With DFT (PBEsol), we obtain for the uranium cobalt silicide UCo5Si3 (P4/mmm, tetragonal) (+2.25% biaxial strain in the (001) plane, other dimensions held) (remark: doubtful) a longest Si–X distance (X = first-shell neighbor) of 2.549 Å.
Calculations on Mn3Sn intermetallic (P63/mmc, hexagonal) (at 4 GPa) with r2SCAN meta-GGA yield a magnetization M of 2.70 Bohr magnetons per atom.
With rev-vdW-DF2, we obtain for the indium manganese iodide InMnI3 (C2/m, monoclinic) a magnetization M of 1.00 Bohr magnetons per atom.
With DFT (PBEsol), we obtain for BeCdSnO4 (I-4) an electron effective mass of 0.25 m0.
With DFT (PBEsol), we obtain for Ti2MnIr2PdIn2 (P-4m2, tetragonal) (on the lattice of Ti2MnIr2PdAl2) a D(E) averaged from about 0.2 eV below to about 0.2 eV above EF of 0.323 states/eV per atom.
With DFT (PBEsol), we obtain for the tantalum carbide Ta2C3 (Cmcm, orthorhombic) a D(E) averaged from about 0.2 eV below to about 0.2 eV above EF of 0.317 states/eV per atom.
Calculations on Sc3GeN2 (P63/mmc, hexagonal) (at 6 GPa) with DFT (PBEsol) yield a reflectivity at 589 nm of 50.52 %, a refractive index at 589 nm of 2.816, an extinction coefficient k at 589 nm of 2.864, a refractive index at 193 nm of 1.973 and an extinction coefficient k at 193 nm of 1.908.
Calculations on Ca3YNP2 (Immm, orthorhombic) with MACE-MPA-0+D3(BJ) (machine-learned potential) yield a bulk modulus B of 70 GPa.
With BLYP, we obtain for Ga4Al4P5As3 (Pmm2) a direction-averaged hole mass mh (harmonic mean) of 0.253 m0.
Calculations on Cr3PtAu4 (P2/m) (+2.4% uniaxial strain along [100]) with HSE06 hybrid DFT yield a magnetization M of 0.00 Bohr magnetons per atom.
With AM05, we obtain for the rubidium tantalum niobium oxide Rb2TaNbO6 (Imm2, orthorhombic) an electron effective mass of 0.55 m0.
Calculations on the hafnium germanide Hf3Ge2 (P4/mbm, tetragonal) (+6.75% shear strain between [001] and [110]) with MS1 yield a D(E) averaged from about 0.2 eV below to about 0.2 eV above EF of 0.698 states/eV per atom.
Calculations on the indium aluminum antimonide In7AlSb8 (Amm2, orthorhombic) with r2SCAN+D3(BJ)-ATM yield a calculated band-gap energy of 0.28 eV.
Calculations on Cu3Co4Ni5 intermetallic (Pmm2, orthorhombic) with SevenNet-0 (machine-learned potential) yield an average volume per atom of 11.2 Å³ per atom.
With HSE06 hybrid DFT, we obtain for Ga2Mg5Bi intermetallic (I4/mmm, tetragonal) (+0.8% biaxial strain in the (001) plane) a calculated band-gap energy of 0.00 eV.
With rev-vdW-DF2, we obtain for NS2 (P42nm, tetragonal) (at 8 GPa) an average volume per atom of 15.1 Å³ per atom.
Calculations on Si2Ge3 (R3m) (at 1.5 GPa) with PET-OMAD-S (machine-learned potential) yield an average volume per atom of 21.1 Å³ per atom.
Calculations on zircon-type scandium vanadate (I41/amd, tetragonal) (+3% biaxial strain in the (001) plane) with r2SCAN meta-GGA yield an average volume per atom of 12.3 Å³ per atom. Measurements on unstrained ScVO4 (I41/amd) find a volume of 11.72 Å³/atom (diffraction).
Calculations on TaMo2S3Se3 (Cm) with HSE06+D3(BJ) yield a formation energy from the elements of -0.99 eV/atom.
Calculations on Hf2Ni2Au intermetallic (P4/mbm, tetragonal) (-3% biaxial strain in the (100) plane, other dimensions held) with r2SCAN meta-GGA yield a D(E) averaged from about 0.2 eV below to about 0.2 eV above EF of 0.447 states/eV per atom and an average in-plane normal stress (+ tensile, − compressive) of -13.94 GPa.
Calculations on CsRbOsCl4Br2 (I-4m2) with DFT (PBEsol) (remark: without LO-TO splitting) yield a maximum zone-center phonon frequency (no LO-TO splitting) of 330 cm^-1.
With AM05, we obtain for Ga2B2As3Sb (P3m1) a formation energy from the elements of 0.18 eV/atom.
With r2SCAN meta-GGA, we obtain for the chromium thallium fluoride CrTlF6 (R-3, rhombohedral) (on the lattice of MoTlF6) a maximum site-projected spin moment of 2.603 μB.
Calculations on the scandium palladium zinc silicide Sc2Pd3ZnSi4 (P-4m2, tetragonal) with HISS yield a D(E) averaged from about 0.2 eV below to about 0.2 eV above EF of 0.227 states/eV per atom.
Calculations on In4P2BiSb (Pmm2, orthorhombic) (-1% uniaxial strain along [100]) with r2SCAN meta-GGA yield a cell parameter a of 4.380 Å, a unit cell dimension b of 8.871 Å, a unit-cell parameter c of 6.339 Å, a calculated density of 5.743 g/cm3, a ⟨dNN⟩ of 2.665 Å and a d_min(Bi–first shell) of 2.852 Å.
With SCAN, we obtain for CuSn3 (Pm-3m) (remark: doubtful: it includes the strain energy of another functional's geometry) a formation energy from the elements of 0.35 eV/atom.
With DD-r2SCANH, we obtain for C6H8N3O5Re (P-1, triclinic) a calculated minimum direct band gap of 5.952 eV.
Calculations on Pd2TeSeO6 (Cm, monoclinic) (+1% uniaxial strain along [010]) with PBE0 yield a calculated minimum direct band gap of 3.459 eV.
With HSE06 hybrid DFT, we obtain for AuCuIn2 intermetallic (P-6m2, hexagonal) a formation energy from the elements of 0.00 eV/atom.
With MACE-MPA-0 (machine-learned potential), we obtain for Ca2ZnO3 (P-3m1) a formation energy from the elements of -2.51 eV/atom.
Calculations on TaZnAl2 intermetallic (I4/mmm, tetragonal) with HSE06 hybrid DFT yield a softest optical mode frequency at q = 0 (negative if unstable) of 98.45 cm^-1.
With MACE-MPA-0 (machine-learned potential), we obtain for CrPt6In intermetallic (P4/mmm, tetragonal) a formation energy from the elements of -0.31 eV/atom.